First-principles data

| Crystal | Symmetry | Method | Atomic volume [Å³ per atom] | measured |
|---|---|---|---|---|
| Au₄PdSc₅ | P4/mmm | r2SCAN | 19.1 | - |
| C22H16N2O | P1 | r²SCAN+rVV10 | 9.3 | volume 9.95 Å³/atom (293 K, diffraction) |
| CaFe₂Ge₃ | Cmcm | r2SCAN | 16.8 | - |
| As₂BaLaPt₂ | P3̄m1 | r2SCAN | 24.4 | - |
| Ag₂AsSnTe₄ | P2/m | r²SCAN+rVV10 | 26.2 | - |
| As₂AuHf₆ | P6̄2m | r2SCAN | 19.7 | - |
| Ca₆Ga₂N | Fm3̄m | r2SCAN | 26.4 | - |
| AlCsF₆Pd | Pnma | r2SCAN | 15.4 | - |
| SnZn₂ | Cmcm | r2SCAN | 18.7 | - |
| Co₂CuNi | P4mm | r2SCAN | 10.9 | - |
| ScInSn2 | P4/mmm | r2SCAN | 24.6 | - |
| Ba3PbZr2O9 | P-3m1 | r2SCAN | 15.1 | - |